DFT results

## cobaltous oxide (CoO) [P6_3/mmc]
HSE06+D3 results
formation enthalpy: -1.42 eV per atom
measured: CoO (Fm-3m): formation enthalpy = -237.9 kJ/mol

## sodalite-type zinc monoxide
r²SCANh results
formation enthalpy: -1.57 eV per atom
measured: ZnO (P63mc): formation enthalpy = -1.8048 eV/atom (298.15 K)

## Ta6Ni5B4 [Immm]
PBE results
formation enthalpy: -0.54 eV per atom

## Na7Bi3O10 [C2]
r2SCAN results
formation enthalpy: -1.50 eV per atom

## CsHg(PO4)Xe [C2]
r²SCAN+rVV10 results
formation enthalpy: -1.61 eV per atom

## bismuth selenide iodide (BiSeI) [Pnma]
r²SCAN+rVV10 results
formation enthalpy: -0.49 eV per atom
measured: formation enthalpy = -103 kJ/mol (at 298 K, by electromotive force measurements)

## NiIn2Sn [P4/nmm], spin-unpolarized
r2SCAN results
formation enthalpy: -0.12 eV per atom

## SrFe2O4 [R-3m]
r²SCAN+U results
formation enthalpy: -2.06 eV per atom

## TlPb3Cl9 [Pm-3m]
r²SCAN+rVV10 results
formation enthalpy: -1.17 eV per atom

## PaOBrF2 [C2/m]
r²SCAN+rVV10 results
formation enthalpy: -3.38 eV per atom

## CsVCl6 [R-3m]
r²SCAN+rVV10 results
formation enthalpy: -1.56 eV per atom

## K2Zr2S5 [C2/m]
r²SCAN+rVV10 results
formation enthalpy: -1.76 eV per atom